HSE06 hybrid DFT run on RbMnO4 (space group Pnma) finished: lattice parameter a = 9.610 angstrom, b = 5.905 angstrom, length of lattice vector c = 7.756 angstrom, crystal density = 3.085 g/cm3, mean nearest-neighbour distance = 1.819 angstrom, minimum distance between any two atoms = 1.575 angstrom [experimental value: a = 9.541, b = 5.739, c = 7.636 Å (diffraction, on the paper's own axes), density 3.23 g/cm³ (298 K)]